Ba2PTaO6 in P4/mmm, #123 by LDA -> elastic constant C33 190.2 GPa, elastic constant C44 96.13 GPa, Poisson's ratio (Hill average) 0.247, longitudinal speed of sound in a polycrystal 6.184 km/s, transverse speed of sound in a polycrystal 3.583 km/s, elastic Debye temperature 502.7 K
KSnAs in P6_3mc, #186 by PBEsol -> elastic constant C33 39.90 GPa, elastic constant C44 15.73 GPa, Poisson's ratio (Hill average) 0.245, longitudinal speed of sound in a polycrystal 3.475 km/s, transverse speed of sound in a polycrystal 2.019 km/s, elastic Debye temperature 212.5 K
ordered Al0.5Ga0.5N in P4/mmm, #123 by PBE+D3 -> elastic constant C33 389.0 GPa, elastic constant C44 256.2 GPa, Poisson's ratio (Hill average) 0.195, longitudinal speed of sound in a polycrystal 9.186 km/s, transverse speed of sound in a polycrystal 5.652 km/s, elastic Debye temperature 892.8 K
InGaAl2O6 in R3 by PBE -> elastic constant C33 317.9 GPa, elastic constant C44 81.91 GPa, Poisson's ratio (Hill average) 0.293, longitudinal speed of sound in a polycrystal 7.635 km/s, transverse speed of sound in a polycrystal 4.133 km/s, elastic Debye temperature 634.7 K
chalcopyrite AgInS2 by r2SCAN+D3(BJ) -> elastic constant C33 71.10 GPa, elastic constant C44 19.35 GPa, Poisson's ratio (Hill average) 0.396, longitudinal speed of sound in a polycrystal 4.049 km/s, transverse speed of sound in a polycrystal 1.683 km/s, elastic Debye temperature 195.9 K; vs experiment: Debye temperature = 201 K (chalcopyrite)
ScYAlN3 in P3m1, #156 by PBEsol -> elastic constant C33 428.9 GPa, elastic constant C44 124.9 GPa
Ga3P2As in P3m1, #156 by PBEsol -> elastic constant C33 164.5 GPa, elastic constant C44 44.03 GPa, Poisson's ratio (Hill average) 0.241, Vickers hardness (empirical estimate) 7.519 GPa, longitudinal speed of sound in a polycrystal 5.646 km/s, transverse speed of sound in a polycrystal 3.297 km/s
NbWSe2Te2 in P3m1 by optB88-vdW -> elastic constant C33 45.20 GPa, elastic constant C44 6.91 GPa, Poisson's ratio (Hill average) 0.279
2H-SiC in P6_3mc, #186 by PBEsol -> elastic constant C33 542.7 GPa, elastic constant C44 148.6 GPa
BaSnO2 in P4mm by PBEsol -> elastic constant C33 43.11 GPa, elastic constant C44 37.68 GPa
ordered AlAs0.5Sb0.5 in P3m1, #156 by PBE -> elastic constant C33 121.3 GPa, elastic constant C44 26.42 GPa
cristobalite-type BPO4 in I-4 by PBEsol -> elastic constant C33 159.6 GPa, elastic constant C44 62.17 GPa, Poisson's ratio (Hill average) 0.111, longitudinal speed of sound in a polycrystal 7.047 km/s, transverse speed of sound in a polycrystal 4.663 km/s, elastic Debye temperature 690.4 K
ordered W0.5Mo0.5Se2 in P-6m2, #187 by rVV10 -> elastic constant C33 55.50 GPa, elastic constant C44 14.11 GPa, Poisson's ratio (Hill average) 0.236
ordered W0.5Mo0.5Te2 in P-6m2, #187 by LDA -> elastic constant C33 53.84 GPa, elastic constant C44 27.51 GPa, Poisson's ratio (Hill average) 0.171
Al4TeSe2S in P3m1, #156 by r2SCAN+rVV10 -> elastic constant C33 31.74 GPa, elastic constant C44 8.24 GPa, Poisson's ratio (Hill average) 0.248
wurtzite AlN in P63mc by BLYP -> elastic constant C33 368.6 GPa, elastic constant C44 116.2 GPa; vs experiment: C33 = 395 GPa (hexagonal, single crystal, 298 K), C44 = 118 GPa
Ga2AlSb3 in P3m1, #156 by PBEsol -> elastic constant C33 104.2 GPa, elastic constant C44 26.73 GPa
Cu2InAlS4 in P-3m1, #164 by PBEsol -> elastic constant C33 268.2 GPa, elastic constant C44 3.45 GPa, Poisson's ratio (Hill average) 0.391
CdI2-type HfSe2 by PBE+D3(BJ) -> elastic constant C33 46.50 GPa, elastic constant C44 14.46 GPa
ThAu2 in P6/mmm, #191, P = 3 GPa by PBEsol -> elastic constant C33 140.3 GPa, elastic constant C44 41.07 GPa, Poisson's ratio (Hill average) 0.346, longitudinal speed of sound in a polycrystal 3.509 km/s, transverse speed of sound in a polycrystal 1.704 km/s, elastic Debye temperature 205.5 K
In3GaAl2Sb6 in P-4m2 by PBEsol -> elastic constant C33 68.72 GPa, elastic constant C44 31.09 GPa, Poisson's ratio (Hill average) 0.282, Vickers hardness (empirical estimate) 3.696 GPa, longitudinal speed of sound in a polycrystal 3.927 km/s, transverse speed of sound in a polycrystal 2.163 km/s
Ba2HfZrO6 in P4/mmm, #123 by PBE -> elastic constant C33 299.2 GPa, elastic constant C44 86.44 GPa
ordered NaCl0.8Br0.2 in I4/mmm, #139 by PBEsol -> elastic constant C33 52.46 GPa, elastic constant C44 11.33 GPa
LiCuHBr in R3m by PBE -> elastic constant C33 51.19 GPa, elastic constant C44 6.50 GPa
SrMg2Bi2 in P-3m1, #164, with the lattice vectors of CaMg2Bi2 by PBEsol -> elastic constant C33 71.39 GPa, elastic constant C44 30.78 GPa, Poisson's ratio (Hill average) 0.264, longitudinal speed of sound in a polycrystal 3.624 km/s, transverse speed of sound in a polycrystal 2.051 km/s, elastic Debye temperature 219.9 K
AgNO3 in R-3c, #167 by LDA -> elastic constant C33 55.32 GPa, elastic constant C44 15.19 GPa
YAlO3 in R32, #155 by SCAN -> elastic constant C33 235.4 GPa, elastic constant C44 80.76 GPa, Poisson's ratio (Hill average) 0.307, longitudinal speed of sound in a polycrystal 7.924 km/s, transverse speed of sound in a polycrystal 4.181 km/s, elastic Debye temperature 620.0 K; vs experiment: YAlO3 (Pnma): longitudinal speed of sound = 8.13 km/s (at room temperature, from the elastic moduli and density); YAlO3 (perovskite structure, Pnma): transverse speed of sound = 4.57 km/s (polycrystal)
ordered Mg0.5Zn0.5O in I-42d, #122 by PBE+D3(BJ) -> elastic constant C33 165.6 GPa, elastic constant C44 70.79 GPa
YInN2 in P4/mmm, #123 by LDA -> elastic constant C33 317.8 GPa, elastic constant C44 107.6 GPa
chalcopyrite AgGaS2 in I-42d, #122 by PBEsol -> elastic constant C33 85.58 GPa, elastic constant C44 26.97 GPa, Poisson's ratio (Hill average) 0.363, longitudinal speed of sound in a polycrystal 4.609 km/s, transverse speed of sound in a polycrystal 2.138 km/s, elastic Debye temperature 260.0 K; vs experiment: C33 = 75.8 GPa (tetragonal, single crystal, 298 K), C44 = 24.1 GPa (chalcopyrite, Brillouin scattering), Poisson's ratio = 0.37, Debye temperature = 255 K
La2Rh2Li in P4/mbm, #127 by RPBE -> elastic constant C33 99.97 GPa, elastic constant C44 17.48 GPa, Poisson's ratio (Hill average) 0.381, longitudinal speed of sound in a polycrystal 3.469 km/s, transverse speed of sound in a polycrystal 1.521 km/s, elastic Debye temperature 177.4 K
MgZn2S3 in P3m1 by r2SCAN -> elastic constant C33 130.2 GPa, elastic constant C44 23.53 GPa